First-principles data

MACE-MPA-0 (machine-learned potential) predicts that PtCoSi (#216) has an elastic constant C11 of 194.0 GPa, an elastic constant C12 of 181.6 GPa and an elastic constant C44 of -21.89 GPa.
PBE predicts that fluorite-type MgF2 has a hole mass (harmonic mean over directions) of 2.027 m_e.
MEAM (force field) predicts that fcc Rh (at 2.5 GPa) has a volume of 13.6 Å³/atom. As measured, Rh (Fm-3m) at ambient pressure has a volume of 13.75 Å³/atom (diffraction).
MACE-MPA-0 (machine-learned potential) gives PbSn3O8 (#65) a volume of 13.1 Å³/atom.
rev-vdW-DF2 gives PdN6H12O4 (C2/m) a volume of 8.7 Å³/atom.
PBEsol gives MgZn3O4 (#38) a volume of 12.4 Å³/atom.
PBEsol predicts that Mn3NiN (#115) (-1.2% biaxial strain in the (001) plane) has a lattice constant a of 3.705 Å, a lattice constant c of 3.745 Å, a density of 7.672 g/cm³, a mean distance to the nearest neighbour of 1.997 Å, a shortest distance from Mn to its first shell of neighbours of 1.857 Å and a longest distance from Mn to its first shell of neighbours of 1.873 Å.
r2SCAN gives Sc2TaNbO8 (#82) (-3% biaxial strain in the (001) plane) a mean in-plane stress, positive in tension of -15.57 GPa.